compound	symmetry	case	functional	remark	result	experimental value
YSc2N3	Immm, no. 71	at 2 GPa	PBE	-	lattice constant a 3.272 Å; lattice constant b 4.659 Å; lattice constant c 9.839 Å; density 4.890 g/cm³; mean distance to the nearest neighbour 2.272 Å; shortest distance from Y to its first shell of neighbours 2.329 Å	-
Zn2NCl	P3m1, no. 156	+1% biaxial strain in the (0001) plane	PET-MAD-S 1.6+D3(BJ) (machine-learned potential)	without LO-TO splitting	top optical phonon 641 cm⁻¹	-
ordered HgS0.5Se0.5	R-3m, no. 166	-	SevenNet-0 (machine-learned potential)	-	volume 23.3 Å³ per atom	-
α-SnO	P4/nmm	+1.6% biaxial strain in the (001) plane, other dimensions held	PBE+D3(BJ)	without LO-TO splitting	top optical phonon 422 cm⁻¹	-
ordered Sn0.5Si0.5C	P63mc, no. 186	-	PBE	-	hole mass (harmonic mean over directions) 0.476 m_e; shear modulus (Hill average) 114.3 GPa; Young's modulus (Hill average) 276.6 GPa; elastic constant C11 322.0 GPa; elastic constant C12 86.07 GPa	-
cubic zirconium mononitride	-	-	r²SCAN	-	volume 12.1 Å³ per atom	volume = 11.99 Å³/atom (diffraction)
tungsten disulphide	-	2D form	PBEsol	-	ionization potential 5.74 eV	-
ZnSnO2	Pmm2, no. 25	at 4 GPa	PBE+D3(BJ)	-	volume 14.6 Å³ per atom	-
Pt3SSe5	P3m1, no. 156	-1.5% uniaxial strain along [11-20], other dimensions held	rev-vdW-DF2	-	density of states within about 0.2 eV of the Fermi level 0.169 states/eV per atom; energy relative to the unstrained cell 2.577 meV/atom; uniaxial stress, positive in tension -2.652 GPa	-
Sr2HfSnO6	Fm-3m, no. 225	at 4 GPa	optB88-vdW	-	hole mass (harmonic mean over directions) 1.204 m_e	-
beta-silicon carbide	-	+3% biaxial strain in the (001) plane	Tersoff (force field)	-	energy relative to the unstrained cell 23.29 meV/atom; mean in-plane stress, positive in tension 11.63 GPa	-
CaH2GeO4	I-42d, no. 122	at 6 GPa	PBEsol	-	volume 9.6 Å³ per atom	-
Cu2In3Sn	Amm2, no. 38	-	SCAN	doubtful: it includes the strain energy of another functional's geometry	energy of formation 0.07 eV per atom	-
rubidium chloride	Pm-3m, no. 221	+1.2% biaxial strain in the (110) plane	HSE06@PBE	-	computed band gap 6.35 eV	unstrained RbCl (Fm-3m): band gap = 8.5 eV
Ag2AuI3	P-3m1, no. 164	-	PET-OMat-S (machine-learned potential)	-	volume 28.5 Å³ per atom	-
ordered In0.5Ga0.5Se	R3m, no. 160	-	PET-OMat-S+D3(BJ) (machine-learned potential)	-	shear modulus (Hill average) 16.13 GPa; Young's modulus (Hill average) 40.91 GPa; elastic constant C11 74.24 GPa; elastic constant C12 24.25 GPa; elastic constant C13 12.21 GPa; elastic constant C33 37.89 GPa	-
zinc metastannate	C2/m, no. 12	+1.2% uniaxial strain along [010]	r²SCAN	-	computed smallest direct gap 1.508 eV	unstrained ZnSnO3 (R-3): band gap = 3.7 eV (powder, optical absorption)
AsTaSe4	Cmmm, no. 65	-	LAK	-	density of states within about 0.2 eV of the Fermi level 0.219 states/eV per atom	-
Sr2SnNbO6	P4/mmm, no. 123	-	rSCAN	-	volume 13.5 Å³ per atom	-
NbSi3C4	P3m1, no. 156	-	PET-MAD-S 1.6 (machine-learned potential)	-	elastic constant C44 83.51 GPa; Poisson's ratio (Hill average) 0.250; longitudinal speed of sound in a polycrystal 9.484 km/s; transverse speed of sound in a polycrystal 5.476 km/s; elastic Debye temperature 806.9 K	-
WGeSi	I4mm	-1% biaxial strain in the (001) plane	PBE	-	strain normal to the (001) plane 0.454 %	-
YPbPS	P4/mmm	-3% biaxial strain in the (001) plane	PBE	-	lowest optical phonon at the zone centre (negative if imaginary) 63.62 cm⁻¹	-
SnCSi6	P-42m, no. 111	+0.75% uniaxial strain along [001]	LDA	-	computed band gap 0.00 eV	-
Al5In3P2N2Sb4	Cm	-	PET-OMat-S (machine-learned potential)	-	bulk modulus 62 GPa	-